DFT results

| Crystal | Space group | Functional | Formation energy per atom [eV atom⁻¹] | lab value |
|---|---|---|---|---|
| CoP3 | Im-3 | AM05 | -0.6 | formation enthalpy -64 kcal/mol (298 K) |
| KSi2P3 | C2/c | revPBE | -0.4 | - |
| A15 IrV3 | Pm-3n | LDA | -0.5 | - |
| chalcopyrite InLiTe2 | - | rVV10 | -0.6 | - |
| B2 GaNi | Pm-3m | r2SCAN+D3 | -0.4 | formation enthalpy -89.7 kJ/mol (give or take 0.02, by high-temperature direct synthesis calorimetry) |
| NiLaC2 | Amm2 | r2SCAN+D4 | -0.3 | - |
| cubic Mg2Si | - | r²SCAN | -0.2 | formation enthalpy -67 kJ/mol, or -0.23 eV/atom |
| Zr5Ge3 | P6_3/mcm | r2SCANh | -0.9 | - |
| hexagonal AlYO3 | P6_3/mmc | revPBE+D3 | -3.2 | AlYO3 (perovskite, Pnma): formation enthalpy -3.7589 eV/atom (298 K) |
| cooperite (PtS) | - | r2SCAN+rVV10 | -0.5 | formation enthalpy -82.4 kJ/mol (cooperite, 298.15 K) |
| diaspore (AlO2H) | - | GGA-PBEsol | -2.4 | formation enthalpy -1998.9 kJ/mol for Al2O3(H2O) (diaspore, 298 K) |
| CuCsS6 | P-1 | LAK | -0.4 | - |